Relaxed structures from a DFT study of Nb on Zr's site in ZrSiO4 (I41/amd)

They can include metastable forms and reference structures, such as a clean host or a free molecule. Learned potentials proposed many of the starting structures, and made any amorphous part.

A periodic cell (NbO64Si16Zr15, charge +1), relaxed in r2SCAN:
96
Lattice="6.6226 -6.6226 5.988 6.6226 6.6226 5.988 -6.6226 -6.6226 5.988" pbc="T T T"
O -1.218 -1.656 2.665
O 1.218 -1.656 2.665
Si 0 -1.656 3.741
Zr 3.31 1.653 3.742
O 3.33 -2.878 4.174
O 3.331 -0.435 4.175
O 0 -2.874 4.817
O 0 -0.439 4.818
Zr 0 -4.969 5.237
Si 3.35 -1.656 5.24
O -4.539 -4.959 5.667
O -2.093 -4.968 5.66
O 2.093 -4.969 5.66
O 4.539 -4.959 5.668
O 4.54 1.646 5.668
O 2.094 1.655 5.66
O 2.14 -1.657 6.325
O 4.616 -1.657 6.295
Si -3.312 -4.967 6.735
Si 3.312 -4.967 6.736
Zr 0 -1.658 6.727
Nb 6.623 -1.655 6.735
Si 3.313 1.654 6.736
Zr 6.622 4.966 6.745
O 6.623 -6.139 7.146
O 6.624 2.827 7.147
O 0 -6.19 7.153
O 0 -3.744 7.162
O 6.623 -3.663 7.177
O 6.623 0.35 7.177
O -3.311 -6.186 7.81
O 3.311 -6.186 7.811
O -3.32 -3.741 7.804
O 3.32 -3.74 7.804
O 3.32 0.427 7.804
O 3.311 2.873 7.811
Zr -3.309 -8.278 8.238
Zr 3.309 -8.279 8.235
Si 0 -4.97 8.227
Si 6.623 -4.929 8.231
Zr 3.296 -1.656 8.245
Si 6.623 1.616 8.231
O 5.436 -1.657 8.587
O 7.81 -1.657 8.586
O -1.218 -8.279 8.678
O 1.218 -8.28 8.679
O -1.217 -1.656 8.654
O 1.217 -1.656 8.654
O -1.215 -4.979 9.309
O 1.215 -4.979 9.309
O 5.402 -4.948 9.298
O 7.844 -4.949 9.297
O 5.402 1.635 9.298
O 7.844 1.636 9.298
Si 0 -8.28 9.746
Zr 3.312 -4.97 9.729
Si 0 -1.656 9.73
Si 6.623 -1.656 9.713
Zr 3.314 1.656 9.729
Zr 9.934 1.656 9.73
O 3.293 -9.5 10.161
O 3.293 -7.058 10.162
O 3.322 -2.873 10.151
O 9.923 -2.873 10.151
O 3.322 -0.44 10.152
O 9.923 -0.441 10.151
O 0 -2.874 10.805
O 6.623 -2.874 10.781
O 0 -0.439 10.806
O 6.623 -0.439 10.782
O -0.001 -9.467 10.872
O 0 -7.093 10.873
Zr 0 -11.606 11.215
Si 3.273 -8.279 11.228
Zr 0.001 -4.954 11.216
Zr 6.624 -4.966 11.223
Si 3.314 -1.657 11.232
Si 9.932 -1.657 11.232
O 4.53 -4.967 11.649
O 2.085 -4.976 11.656
O 2.007 -8.28 12.282
O 4.483 -8.28 12.313
O 2.089 -1.657 12.299
O 4.533 -1.657 12.306
O 8.712 -1.657 12.306
O 11.158 -1.656 12.298
Si 3.311 -4.969 12.724
Zr 6.624 -1.656 12.725
O 6.623 -6.191 13.149
O 6.624 -3.746 13.141
O 3.303 -6.196 13.792
O 3.312 -3.75 13.8
Zr 3.326 -8.28 14.232
Si 6.623 -4.966 14.215
O 5.407 -4.958 15.296
O 7.839 -4.957 15.296

A periodic cell (NbO64Si16Zr15, charge -1), relaxed in r2SCAN with forces of up to 0.20 eV/Å left:
96
Lattice="6.6226 -6.6226 5.988 6.6226 6.6226 5.988 -6.6226 -6.6226 5.988" pbc="T T T"
O -1.221 -1.657 2.67
O 1.221 -1.657 2.672
Si -0.001 -1.657 3.742
Zr 3.313 1.654 3.742
O 3.301 -2.874 4.16
O 3.3 -0.439 4.161
O 0.001 -2.878 4.811
O 0.001 -0.437 4.812
Zr -0.003 -4.968 5.238
Si 3.307 -1.657 5.241
O -4.517 -4.98 5.661
O -2.086 -4.97 5.668
O 2.086 -4.97 5.666
O 4.52 -4.981 5.658
O 2.085 1.658 5.667
O 4.517 1.67 5.66
O 2.078 -1.658 6.306
O 4.503 -1.657 6.314
Si -3.307 -4.973 6.738
Si 3.308 -4.973 6.734
Zr -0.003 -1.653 6.745
Nb 6.622 -1.657 6.733
Si 3.306 1.66 6.737
Zr 6.624 4.966 6.726
O 0.002 -6.192 7.162
O 6.623 -6.2 7.166
O 0.001 -3.756 7.169
O 6.624 -3.777 7.159
O 6.622 0.465 7.155
O 6.622 2.886 7.167
O -3.308 -6.195 7.806
O 3.309 -6.193 7.804
O -3.296 -3.761 7.815
O 3.297 -3.763 7.813
O 3.298 0.447 7.812
O 3.308 2.881 7.806
Zr -3.311 -8.28 8.228
Zr 3.314 -8.278 8.237
Si 0 -4.975 8.24
Si 6.624 -4.973 8.233
Zr 3.329 -1.659 8.199
Si 6.622 1.659 8.233
O 5.412 -1.655 8.634
O 7.834 -1.655 8.633
O -1.218 -8.277 8.672
O 1.22 -8.277 8.669
O -1.225 -1.656 8.664
O 1.225 -1.656 8.663
O -1.22 -4.987 9.311
O 1.222 -4.986 9.31
O 5.405 -4.979 9.31
O 7.843 -4.98 9.312
O 5.402 1.664 9.31
O 7.842 1.664 9.311
Si 0.002 -8.279 9.746
Zr 3.315 -4.968 9.734
Si 0 -1.657 9.73
Si 6.623 -1.656 9.714
Zr 3.31 1.656 9.732
Zr 9.937 1.655 9.727
O 3.322 -9.497 10.149
O 3.322 -7.059 10.15
O 3.328 -2.875 10.147
O 9.915 -2.875 10.148
O 3.327 -0.437 10.149
O 9.916 -0.437 10.149
O 0 -9.493 10.823
O 0.001 -7.068 10.827
O 0 -2.881 10.795
O 6.626 -2.877 10.787
O 0 -0.432 10.796
O 6.625 -0.438 10.79
Si 3.316 -8.279 11.228
Zr 6.619 -4.97 11.227
Si 3.32 -1.657 11.221
Si 9.926 -1.656 11.22
Zr 0.004 -11.574 11.26
Zr 0 -4.984 11.257
O 2.104 -4.952 11.648
O 4.538 -4.964 11.655
O 2.12 -8.281 12.303
O 4.544 -8.281 12.293
O 2.1 -1.658 12.291
O 4.537 -1.657 12.296
O 8.71 -1.657 12.298
O 11.144 -1.657 12.292
Si 3.317 -4.962 12.724
Zr 6.619 -1.657 12.722
O 6.624 -6.178 13.156
O 6.624 -3.742 13.151
O 3.324 -6.175 13.8
O 3.313 -3.742 13.794
Zr 3.298 -8.278 14.185
Si 6.623 -4.96 14.227
O 5.404 -4.952 15.299
O 7.843 -4.952 15.298

A periodic cell (NbO64Si16Zr15, atomic moments summing to 0.8 μB), relaxed in r2SCAN with forces of up to 0.18 eV/Å left:
96
Lattice="6.6226 -6.6226 5.988 6.6226 6.6226 5.988 -6.6226 -6.6226 5.988" pbc="T T T"
O -1.218 -1.654 2.667
O 1.22 -1.653 2.666
Si 0.001 -1.654 3.741
Zr 3.31 1.655 3.741
O 3.311 -2.874 4.167
O 3.311 -0.434 4.167
O 0.001 -2.873 4.816
O 0 -0.434 4.815
Zr 0 -4.964 5.236
Si 3.323 -1.654 5.241
O -4.527 -4.972 5.662
O -2.088 -4.966 5.664
O 2.088 -4.967 5.664
O 4.529 -4.972 5.662
O 2.089 1.659 5.664
O 4.529 1.662 5.663
O 2.098 -1.653 6.312
O 4.539 -1.653 6.313
Si -3.308 -4.968 6.735
Si 3.309 -4.968 6.736
Zr 0.001 -1.654 6.737
Nb 6.623 -1.652 6.738
Si 3.31 1.66 6.736
Zr 6.622 4.968 6.733
O 0.001 -6.19 7.158
O 6.623 -6.179 7.159
O 0.001 -3.746 7.167
O 6.623 -3.737 7.158
O 6.624 0.427 7.17
O 6.624 2.87 7.156
O -3.31 -6.189 7.807
O 3.311 -6.189 7.806
O -3.304 -3.75 7.809
O 3.305 -3.749 7.809
O 3.305 0.441 7.809
O 3.311 2.881 7.807
Zr -3.311 -8.276 8.239
Zr 3.312 -8.276 8.236
Si 0 -4.971 8.235
Si 6.623 -4.954 8.229
Zr 3.314 -1.654 8.221
Si 6.623 1.647 8.23
O 5.426 -1.657 8.606
O 7.821 -1.657 8.606
O -1.218 -8.275 8.675
O 1.219 -8.275 8.675
O -1.221 -1.652 8.658
O 1.222 -1.652 8.658
O -1.217 -4.983 9.311
O 1.218 -4.983 9.311
O 5.404 -4.965 9.304
O 7.843 -4.966 9.304
O 5.404 1.662 9.306
O 7.843 1.662 9.306
Si 0.001 -8.275 9.748
Zr 3.312 -4.967 9.728
Si 0 -1.654 9.729
Si 6.623 -1.654 9.712
Zr 3.315 1.658 9.73
Zr 9.933 1.659 9.73
O 3.328 -2.873 10.149
O 9.918 -2.873 10.149
O 3.331 -0.437 10.149
O 9.916 -0.436 10.148
O 3.314 -9.496 10.155
O 3.314 -7.057 10.155
O 0 -2.876 10.8
O 6.623 -2.871 10.785
O 0.001 -0.433 10.802
O 6.623 -0.435 10.784
O 0 -9.472 10.854
O 0.001 -7.08 10.856
Zr 0.001 -11.585 11.239
Si 3.3 -8.276 11.23
Zr 0.001 -4.968 11.239
Zr 6.625 -4.965 11.222
Si 3.318 -1.654 11.224
Si 9.928 -1.654 11.224
O 2.095 -4.961 11.65
O 4.535 -4.963 11.652
O 2.084 -8.277 12.301
O 4.526 -8.276 12.3
O 2.094 -1.654 12.293
O 4.536 -1.655 12.303
O 8.71 -1.655 12.302
O 11.153 -1.654 12.292
Si 3.314 -4.963 12.723
Zr 6.624 -1.653 12.724
O 6.623 -3.741 13.146
O 6.623 -6.182 13.153
O 3.318 -6.182 13.797
O 3.313 -3.742 13.795
Zr 3.31 -8.278 14.209
Si 6.624 -4.958 14.223
O 5.406 -4.948 15.299
O 7.841 -4.948 15.299

A periodic cell (NbO168Si42Zr41, charge +1), relaxed in r2SCAN:
252
Lattice="-13.2452 0 5.988 -6.6226 -13.2452 0 3.3113 3.3113 14.9701" pbc="T T T"
O -4.621 -8.278 0.308
Si -3.314 -4.97 0.749
O -6.622 -12.747 1.157
O -6.623 -10.28 1.189
O -9.936 -12.805 1.823
O -3.322 -6.196 1.815
O -3.309 -3.752 1.822
Si -6.623 -11.544 2.248
Si -6.622 -5.013 2.248
Zr -3.311 -1.656 2.242
O -7.812 -8.277 2.6
O -5.438 -8.277 2.599
O -5.406 -1.672 2.665
O -1.216 -1.64 2.665
O -12.025 -11.584 3.319
O -7.846 -11.562 3.308
O -7.845 -4.995 3.309
O -5.4 -4.994 3.309
Zr -9.937 -11.593 3.742
Si -6.625 -8.278 3.726
Zr -9.936 -4.963 3.742
Zr -3.307 -4.964 3.742
Si -6.623 -1.665 3.742
O -9.922 -9.491 4.161
O -9.923 -7.065 4.161
O -3.327 -7.065 4.16
O -9.933 -2.875 4.168
O -3.31 -2.874 4.164
O -3.313 -0.437 4.164
O -13.263 -9.497 4.82
O -6.625 -9.496 4.79
O -13.263 -7.062 4.819
O -6.625 -7.061 4.792
O -6.624 -2.885 4.813
O -6.623 -0.442 4.811
O 0.001 -0.426 4.812
Zr -13.248 -11.594 5.241
Zr -6.622 -11.59 5.238
Si -9.936 -8.278 5.245
Zr -13.247 -4.965 5.242
Zr -6.622 -4.966 5.238
Si -9.934 -1.655 5.241
Si -3.311 -1.655 5.239
O -17.786 -11.578 5.67
O -15.343 -11.591 5.661
O -11.153 -11.585 5.661
O -8.715 -11.589 5.659
O -11.152 -4.971 5.662
O -8.714 -4.969 5.66
O -4.53 -4.967 5.66
O -2.091 -4.97 5.66
O -15.399 -8.277 6.329
O -11.163 -8.278 6.306
O -8.714 -8.277 6.312
O -4.538 -8.278 6.311
O -8.715 -1.655 6.313
O -4.531 -1.658 6.311
O -2.091 -1.654 6.311
O -11.156 -1.649 6.311
Si -16.56 -11.586 6.737
Si -9.934 -11.588 6.736
Zr -13.254 -8.277 6.731
Zr -6.625 -8.279 6.736
Si -9.933 -4.967 6.736
Si -3.31 -4.968 6.734
Zr -6.623 -1.655 6.739
Zr -13.245 -1.649 6.743
O -13.253 -10.366 7.16
O -6.624 -10.369 7.153
O -13.252 -6.184 7.159
O -6.619 -6.187 7.155
O -13.245 -3.741 7.162
O -6.619 -3.75 7.161
O -6.623 0.439 7.158
O 0.001 0.439 7.16
O -16.568 -10.359 7.802
O -9.933 -10.368 7.807
O -9.932 -6.187 7.809
O -3.311 -6.186 7.81
O -9.934 -3.746 7.807
O -3.309 -3.75 7.809
O -9.934 0.442 7.811
O -3.311 0.437 7.808
Si -13.247 -11.588 8.232
Si -6.623 -11.587 8.232
Zr -16.539 -8.278 8.248
Zr -9.936 -8.278 8.235
Zr -3.31 -8.28 8.233
Si -13.245 -4.964 8.234
Si -6.619 -4.969 8.234
Zr -9.931 -1.654 8.233
Zr -3.31 -1.654 8.233
O -12.03 -8.275 8.65
O -14.464 -8.276 8.659
O -7.84 -8.277 8.657
O -5.404 -8.276 8.657
O -7.841 -1.655 8.659
O -5.401 -1.658 8.658
O -1.219 -1.657 8.658
O -12.028 -1.639 8.652
O -18.646 -11.561 9.297
O -14.467 -11.585 9.304
O -12.027 -11.588 9.305
O -14.466 -4.968 9.305
O -12.026 -4.965 9.307
O -7.839 -4.97 9.306
O -5.401 -4.971 9.312
O -1.22 1.66 9.305
O 1.22 1.659 9.305
Zr -16.554 -11.594 9.731
Zr -9.936 -11.589 9.729
Si -13.24 -8.276 9.732
Si -6.622 -8.277 9.732
Zr -9.934 -4.967 9.729
Zr -3.309 -4.967 9.73
Si -6.62 -1.656 9.731
Si 0 -1.657 9.731
Si -13.244 -1.647 9.73
O -16.572 -9.491 10.148
O -9.936 -9.497 10.154
O -9.934 -7.059 10.155
O -3.311 -7.054 10.156
O -9.935 -2.874 10.152
O -3.31 -2.883 10.156
O -9.936 -0.435 10.156
O -3.311 -0.437 10.158
O -13.243 -9.496 10.803
O -6.618 -9.496 10.806
O -13.243 -7.056 10.803
O -6.621 -7.058 10.807
O -13.244 -2.869 10.8
O -6.62 -2.876 10.806
O -6.618 -0.437 10.805
O -0.003 -0.438 10.806
Zr -13.244 -11.588 11.227
Si -16.561 -8.278 11.232
Si -9.935 -8.278 11.228
Si -3.311 -8.274 11.224
Zr -13.24 -4.964 11.229
Zr -6.623 -4.966 11.229
Si -9.934 -1.657 11.228
Si -3.311 -1.66 11.223
Zr -0.001 1.655 11.226
O -17.776 -11.588 11.649
O -15.338 -11.586 11.65
O -11.146 -4.966 11.656
O -8.704 -4.967 11.654
O -4.528 -4.967 11.675
O -2.092 -4.968 11.677
O -4.53 1.656 11.653
O -2.091 1.657 11.653
O 2.091 1.654 11.653
O -15.339 -8.278 12.298
O -11.151 -8.277 12.305
O -8.714 -8.279 12.301
O -4.524 -8.264 12.308
O -11.152 -1.657 12.303
O -8.713 -1.659 12.299
O -4.524 -1.672 12.306
O -2.098 -1.671 12.307
Zr -13.244 -8.279 12.726
Zr -6.627 -8.282 12.726
Si -9.924 -4.967 12.726
Si -3.311 -4.967 12.741
Zr -13.244 -1.654 12.727
Zr -6.626 -1.653 12.725
Zr 0.005 -1.653 12.725
Si -9.934 1.657 12.724
Si -3.31 1.66 12.724
O -13.244 -10.371 13.15
O -13.245 -3.746 13.15
O -6.618 -10.37 13.151
O -13.245 -6.186 13.15
O -6.596 -6.19 13.159
O -6.595 -3.745 13.159
O -6.618 0.433 13.15
O -0.004 0.434 13.152
O -16.558 -10.369 13.798
O -9.932 -10.374 13.804
O -9.917 -6.184 13.804
O -9.916 -3.751 13.804
O -9.931 0.436 13.796
O -3.31 0.435 13.797
O -3.312 -6.154 13.867
O -3.312 -3.781 13.868
Zr -9.932 -8.282 14.223
Zr -3.311 -8.296 14.208
Si -13.242 -4.966 14.222
Si -6.578 -4.968 14.22
Zr -9.932 -1.655 14.223
Zr -3.311 -1.638 14.207
Si -6.621 1.654 14.222
Si 0 1.655 14.223
O -14.465 -8.277 14.646
O -12.024 -8.277 14.649
O -7.837 -8.279 14.644
O -12.023 -1.657 14.648
O -7.836 -1.657 14.644
O -5.393 -8.267 14.653
O -5.392 -1.668 14.653
O -1.229 -1.668 14.653
O -14.459 -4.967 15.303
O -12.019 -4.967 15.294
O -7.78 -4.969 15.312
O -5.314 -4.968 15.279
O -5.4 1.648 15.295
O -1.22 1.649 15.296
O -7.84 1.654 15.296
O 1.221 1.661 15.296
Si -13.245 -8.278 15.719
Si -6.62 -8.276 15.719
Zr -9.928 -4.968 15.712
Nb -3.312 -4.967 15.719
Si -6.619 -1.66 15.719
Zr -3.311 1.648 15.724
Zr -9.933 1.653 15.717
O -16.556 -9.497 16.147
O -9.932 -9.505 16.146
O -9.928 -7.06 16.143
O -9.927 -2.881 16.144
O -3.312 -0.499 16.127
O -9.931 -0.439 16.143
O -3.311 -2.965 16.159
O -13.248 -9.498 16.793
O -13.246 -7.059 16.795
O -6.612 -7.049 16.786
O -13.245 -2.875 16.795
O -6.611 -2.887 16.785
O -6.623 -0.444 16.794
Si -9.932 -8.281 17.215
Zr -13.243 -4.967 17.218
Zr -6.643 -4.968 17.23
Si -9.932 -1.659 17.215
Zr -6.625 1.653 17.213
O -11.16 -4.969 17.637
O -8.721 -4.969 17.645
O -4.529 1.639 17.635
O -8.715 1.653 17.642
O -15.343 -8.264 18.295
O -11.152 -8.279 18.288
O -11.152 -1.658 18.288
O -8.713 -1.663 18.29
Zr -13.241 -8.281 18.713
Si -9.948 -4.968 18.715
Si -9.935 1.65 18.712
O -13.271 -6.189 19.146
O -13.271 -3.744 19.146
O -6.625 2.875 19.137
O -9.935 0.438 19.791
O -9.935 2.874 19.785
Si -13.29 -4.967 20.208
O -12.031 -1.655 20.632

A periodic cell (NbO168Si42Zr41, charge -1), relaxed in r2SCAN:
252
Lattice="-13.2452 0 5.988 -6.6226 -13.2452 0 3.3113 3.3113 14.9701" pbc="T T T"
O -4.495 -8.279 0.334
Si -3.304 -4.961 0.749
O -6.623 -12.828 1.184
O -6.621 -10.405 1.164
O -9.936 -12.815 1.821
O -3.297 -6.174 1.826
O -3.309 -3.741 1.822
Si -6.622 -11.595 2.245
Si -6.622 -4.961 2.246
Zr -3.311 -1.655 2.244
O -7.832 -8.278 2.643
O -5.412 -8.277 2.644
O -5.401 -1.652 2.675
O -1.221 -1.66 2.675
O -12.028 -11.594 3.319
O -7.842 -11.601 3.324
O -7.842 -4.954 3.325
O -5.403 -4.955 3.325
Zr -9.933 -11.588 3.739
Si -6.622 -8.278 3.725
Zr -9.932 -4.968 3.74
Zr -3.312 -4.968 3.74
Si -6.622 -1.654 3.744
O -9.921 -9.5 4.163
O -9.921 -7.058 4.163
O -3.322 -7.057 4.163
O -9.933 -2.876 4.169
O -3.311 -2.875 4.17
O -3.311 -0.436 4.17
O -13.237 -9.499 4.81
O -6.621 -9.497 4.802
O -13.237 -7.057 4.81
O -6.622 -7.059 4.804
O -6.622 -2.873 4.819
O -6.621 -0.435 4.817
O -0.001 -0.439 4.819
Zr -13.244 -11.587 5.238
Zr -6.623 -11.588 5.233
Si -9.927 -8.279 5.232
Zr -13.243 -4.967 5.238
Zr -6.622 -4.968 5.234
Si -9.932 -1.656 5.24
Si -3.311 -1.656 5.241
O -17.762 -11.604 5.66
O -15.329 -11.592 5.666
O -11.152 -11.59 5.664
O -8.713 -11.59 5.668
O -11.15 -4.968 5.664
O -8.711 -4.967 5.668
O -4.531 -4.967 5.668
O -2.093 -4.969 5.666
O -15.316 -8.278 6.301
O -11.146 -8.28 6.307
O -8.71 -8.279 6.309
O -4.532 -8.278 6.31
O -11.15 -1.658 6.313
O -8.712 -1.658 6.312
O -4.53 -1.656 6.315
O -2.092 -1.656 6.315
Si -16.549 -11.597 6.737
Si -9.933 -11.591 6.737
Zr -13.243 -8.278 6.734
Zr -6.622 -8.278 6.726
Si -9.932 -4.968 6.737
Si -3.312 -4.968 6.739
Zr -13.246 -1.655 6.734
Zr -6.623 -1.655 6.737
O -13.242 -10.373 7.161
O -6.624 -10.369 7.158
O -13.242 -6.186 7.162
O -6.621 -6.188 7.16
O -13.243 -3.748 7.161
O -6.621 -3.749 7.163
O -6.62 0.433 7.163
O 0 0.437 7.161
O -16.541 -10.384 7.814
O -9.933 -10.372 7.81
O -9.933 -6.188 7.809
O -3.312 -6.187 7.812
O -9.932 -3.749 7.81
O -3.312 -3.748 7.812
O -9.931 0.428 7.809
O -3.312 0.434 7.811
Si -13.244 -11.591 8.234
Si -6.623 -11.587 8.232
Zr -16.573 -8.278 8.199
Zr -9.935 -8.28 8.229
Zr -3.313 -8.277 8.233
Si -13.244 -4.967 8.233
Si -6.621 -4.969 8.234
Zr -9.936 -1.657 8.234
Zr -3.312 -1.658 8.238
O -14.466 -8.279 8.655
O -12.024 -8.279 8.659
O -7.843 -8.28 8.655
O -5.404 -8.279 8.655
O -12.024 -1.661 8.664
O -7.843 -1.657 8.659
O -5.403 -1.656 8.659
O -1.222 -1.654 8.658
O -18.648 -11.602 9.312
O -14.462 -11.595 9.309
O -12.024 -11.591 9.306
O -14.462 -4.963 9.309
O -12.024 -4.967 9.306
O -7.842 -4.969 9.305
O -5.403 -4.968 9.308
O -1.221 1.656 9.305
O 1.219 1.659 9.305
Zr -16.558 -11.588 9.728
Si -13.249 -8.279 9.726
Si -6.624 -8.279 9.728
Zr -9.935 -4.969 9.731
Zr -3.312 -4.968 9.742
Si -13.245 -1.658 9.732
Si -6.623 -1.656 9.731
Si -0.002 -1.654 9.731
Zr -3.313 1.653 9.734
O -16.568 -9.499 10.151
O -9.934 -9.5 10.154
O -9.934 -7.061 10.154
O -3.313 -7.057 10.157
O -9.934 -2.877 10.156
O -3.312 -2.877 10.157
O -9.933 -0.437 10.156
O -3.312 -0.439 10.161
O -13.247 -9.498 10.801
O -6.623 -9.498 10.801
O -13.247 -7.059 10.801
O -6.624 -7.059 10.799
O -13.246 -2.877 10.806
O -6.624 -2.876 10.8
O -6.621 -0.437 10.804
O -0.002 -0.434 10.801
Si -16.561 -8.278 11.22
Si -9.936 -8.28 11.226
Si -3.312 -8.273 11.235
Zr -13.247 -4.968 11.227
Zr -6.623 -4.968 11.234
Si -9.934 -1.656 11.228
Si -3.312 -1.66 11.235
Zr -6.623 1.656 11.227
Zr 0 1.657 11.231
O -8.719 -4.967 11.649
O -17.777 -11.589 11.655
O -15.339 -11.586 11.653
O -11.157 -4.968 11.651
O -4.531 -4.966 11.665
O -2.093 -4.966 11.664
O -4.532 1.653 11.653
O -2.093 1.653 11.652
O 2.091 1.66 11.653
O -15.34 -8.278 12.294
O -11.157 -8.279 12.297
O -8.717 -8.279 12.297
O -4.534 -8.267 12.303
O -11.155 -1.655 12.3
O -8.716 -1.654 12.3
O -4.533 -1.668 12.304
O -2.091 -1.666 12.304
Si -16.557 -11.588 12.726
Zr -13.249 -8.279 12.72
Zr -6.624 -8.277 12.727
Si -9.938 -4.967 12.724
Si -3.311 -4.967 12.742
Zr -13.246 -1.655 12.725
Zr -6.622 -1.658 12.729
Zr 0 -1.657 12.728
Si -3.312 1.651 12.727
O -13.247 -10.368 13.149
O -6.627 -10.371 13.147
O -6.635 -6.185 13.142
O -6.635 -3.748 13.143
O -6.628 0.44 13.146
O 0.003 0.438 13.147
O -13.249 -6.186 13.151
O -13.248 -3.747 13.151
O -16.558 -10.368 13.799
O -9.936 -10.369 13.793
O -9.941 -6.187 13.793
O -3.311 -6.176 13.824
O -3.311 -3.757 13.824
O -9.941 -3.745 13.792
O -9.935 0.438 13.797
O -3.313 0.433 13.798
Zr -9.936 -8.278 14.221
Si -13.249 -4.967 14.224
Si -6.629 -4.966 14.223
Zr -9.934 -1.656 14.223
Si -6.626 1.657 14.222
Si -0.001 1.656 14.221
Zr -3.311 -8.26 14.255
Zr -3.311 -1.673 14.255
O -14.468 -8.278 14.644
O -12.03 -8.279 14.644
O -7.85 -8.28 14.646
O -5.417 -8.291 14.641
O -12.028 -1.652 14.645
O -7.85 -1.652 14.647
O -5.417 -1.64 14.642
O -1.207 -1.641 14.642
O -14.469 -4.967 15.296
O -12.031 -4.966 15.296
O -7.862 -4.966 15.283
O -5.438 -4.966 15.302
O -7.846 1.658 15.293
O -5.407 1.658 15.294
O -1.22 1.657 15.293
O 1.219 1.656 15.293
Si -13.249 -8.278 15.718
Si -6.63 -8.284 15.718
Zr -9.934 -4.966 15.722
Nb -3.311 -4.966 15.718
Si -6.63 -1.648 15.719
Zr -9.934 1.66 15.722
Zr -3.312 1.655 15.716
O -16.558 -9.493 16.148
O -9.937 -9.497 16.142
O -9.937 -7.06 16.142
O -9.936 -2.87 16.141
O -3.311 -2.839 16.134
O -9.937 -0.43 16.144
O -3.311 -0.417 16.154
O -13.25 -9.496 16.791
O -13.248 -7.058 16.788
O -6.637 -7.071 16.795
O -13.247 -2.874 16.789
O -6.637 -2.861 16.796
O -6.626 -0.427 16.791
Si -9.935 -8.279 17.215
Zr -13.243 -4.967 17.222
Zr -6.605 -4.967 17.182
Si -9.934 -1.652 17.215
Zr -6.623 1.658 17.217
O -11.151 -4.966 17.64
O -8.709 -4.966 17.636
O -8.715 1.66 17.642
O -4.532 1.66 17.644
O -15.337 -8.267 18.293
O -11.154 -8.279 18.287
O -11.154 -1.654 18.286
O -8.715 -1.649 18.289
Zr -13.247 -8.276 18.716
Si -9.926 -4.966 18.709
Si -9.934 1.661 18.715
O -13.233 -6.186 19.131
O -13.235 -3.747 19.132
O -6.619 2.873 19.137
O -9.934 0.436 19.782
O -9.934 2.879 19.787
Si -13.238 -4.967 20.21
O -12.018 -1.654 20.635
